According to DFT-PBE, hexagonal BaScGeH (space group P-6m2) has a volume of 23 Å³/atom. At the DFT-PBE level, tetragonal TiWO₅ (space group I4mm) shows a volume of 18 Å³/atom. According to DFT-PBEsol, Au4C3 (space group R-3m) (at 2.5 GPa) has a volume of 14 Å³/atom. At the DFT-PBEsol level, trigonal YLuAl₂O₆ (space group P-3m1) (biaxial ε∥ = +2%, (10-10) plane) shows a volume of 12 Å³/atom. At the DFT-PBE level, Al (space group Fm-3m) shows a volume of 16 Å³/atom. When it is measured, the volume is 16.41 Å³/atom (diffraction). According to r²SCAN+D3(BJ), trigonal Al₃B₃N₄As₂ (space group P3m1) (pressurized to 1.5 GPa) has a volume of 12 Å³/atom. At the DFT-PBE level, monoclinic Zr₂As₃NS₁₂ (space group Pm) shows a volume of 27 Å³/atom. According to optB88-vdW, cubic cadmium(II) sulfide (space group F-43m) has a volume of 26 Å³/atom. When it is measured, the volume is 24.81 Å³/atom (diffraction). At the PBE+U level, BaFeMn2O6 (space group C2/m) shows a volume of 12 Å³/atom. According to PET-OMAD-S (machine-learned potential), tetragonal germanium oxide (GeO₂) (space group P4₁2₁2) (pressurized to 6 GPa) has a volume of 12 Å³/atom. Experiment gives GeO2 (P42/mnm) at ambient pressure a volume of 9.26 Å³/atom (diffraction). According to MACE-MPA-0 (machine-learned potential), Hf2CSi (space group Imm2) has a volume of 14 Å³/atom. According to SevenNet-0+D3(BJ) (machine-learned potential), 1T-SnSSe (biaxial ε∥ = +2.4%, (0001) plane) has a volume of 24 Å³/atom. At the PBE+U level, Li2CrNiO4 (space group Imma) shows a volume of 9 Å³/atom. According to PET-OMat-S (machine-learned potential), monoclinic ordered Mo₀.₂W₀.₈Ge₀.₆Si₁.₄ (space group Cm) has a volume of 14 Å³/atom. At the DFT-PBEsol level, trigonal ordered Si₀.₅Ge₀.₅ (space group P-3m1) shows a volume of 21 Å³/atom. At the DFT-PBEsol level, monoclinic TiIr₃O₈ (space group C2/m) (+2.4% [010] uniaxial strain) shows a volume of 11 Å³/atom. According to SevenNet-0 (machine-learned potential), orthorhombic VTi₃O₈ (space group C222) has a volume of 12 Å³/atom. At the DFT-PBE level, orthorhombic ordered Hf₀.₂Ti₀.₈N (space group Immm) (pressurized to 8 GPa) shows a volume of 10 Å³/atom. At the PET-MAD-S 1.6 (machine-learned potential) level, monoclinic OsRuAs₄ (space group P2/m) shows a volume of 17 Å³/atom. At the DFT-PBEsol level, cubic ordered Hf₀.₂₅Zr₀.₇₅Se₂ (space group P-43m) (pressurized to 0.5 GPa) shows a volume of 23 Å³/atom. According to RPBE, rhombohedral AlBNAs (space group R3m) (biaxial ε∥ = -2.25%, (0001) plane) has a volume of 12 Å³/atom. At the SevenNet-l3i5 (machine-learned potential) level, orthorhombic lanthanum(III) phosphate (LaPO₄) (space group Cmcm) shows a volume of 12 Å³/atom. Experimentally, LaPO4 (P21/c) has a volume of 12.79 Å³/atom (diffraction). At the PET-OMAD-S (machine-learned potential) level, InGa2AlSb4 (space group Cm) shows a volume of 30 Å³/atom. According to MACE-MPA-0 (machine-learned potential), monoclinic MnFeAs₂O₆ (space group Cm) has a volume of 14 Å³/atom.